When ordered Ga0.5Al0.5As0.5Sb0.5 [P3m1, No. 156] ((0001) biaxial strain, ε = -1.6%) is calculated with PET-OMat-S (machine-learned potential), the cell volume per atom is 26.0 A^3/atom.

When 2H-AgGaO2 [P63/mmc] (-3.6% biaxial strain in the (0001) plane) is calculated with GW (G0W0 from PBE), the calculated minimum direct band gap is 2.700 eV. As measured, unstrained AgGaO2 (Pna21) has a band gap of 2.2 eV (powder).

We ran r2SCAN meta-GGA on LiMnO2 [P-1] (-4.5% biaxial strain in the (001) plane, other dimensions held) and found that its largest atomic spin magnetic moment is 3.530 μ_B. As measured, LiMnO2 (Pmmn) has an ordered moment of 3.69 μB (for Mn, at 11 K, by neutron diffraction, on a powder).

We ran PET-MAD-S 1.6 (machine-learned potential) on Ge4Si3C [Cm, No. 8] ((001) biaxial strain, ε = -2.4%) and found that its E(ε) − E(0) is 12.41 meV atom⁻¹ and its avg. in-plane stress (+ = tension) is -4.591 GPa.

When CaHBr [P4/nmm] (-1% biaxial strain in the (001) plane) is calculated with revPBE+D3(BJ) (remark: doubtful: it relaxed to a cell whose proportions differ from the given one's by over 8%), the E(ε) − E(0) is 0.663 meV atom⁻¹ and the avg. in-plane stress (+ = tension) is -0.579 GPa.

We ran r2SCAN meta-GGA on LiV2O5 (lithium vanadium oxide) [Pmmn, No. 59] and found that its cell volume per atom is 11.5 A^3/atom. Measurements on LiV2O5 (Cmcm) find a volume of 12.53 Å³/atom (diffraction).

We ran DFT (PBE) on BaSr2Hf3O9 (barium strontium hafnium oxide) [P4/mmm, No. 123] (remark: doubtful: it includes the strain energy of another functional's geometry) and found that its formation enthalpy is -3.30 eV atom⁻¹.

We ran B3LYP on ordered Mg0.25Cd0.5Zn0.25O [Cm, No. 8] (uniaxial strain ∥ [100]: -2.25%) and found that its calculated minimum direct band gap is 2.297 eV.

When intermetallic SrHg [Pm-3m, No. 221] is calculated with DFT (PBE), the D(E) averaged from about 0.2 eV below to about 0.2 eV above EF is 0.658 states/eV per atom and the avg. Fermi velocity vF is 6.151 10⁵ m/s.

When Rh2O3(II)-type diindium trioxide is calculated with r2SCAN meta-GGA, the cell volume per atom is 12.3 A^3/atom. As measured, In2O3 (R-3c) has a volume of 12.61 Å³/atom (diffraction).

We ran PET-MAD-S 1.6 (machine-learned potential) on Sn2GeC [P-4m2, No. 115] (remark: without LO-TO splitting) and found that its maximum zone-center phonon frequency (no LO-TO splitting) is 520 cm-1.

When Ba2H3NO6 [P-62m, No. 189] (uniaxial strain ∥ [0001]: +1%) is calculated with PBE+D4, the cell volume per atom is 13.8 A^3/atom. As measured, unstrained Ba2H3NO6 (P-62m) has a volume of 13.09 Å³/atom (150 K, diffraction).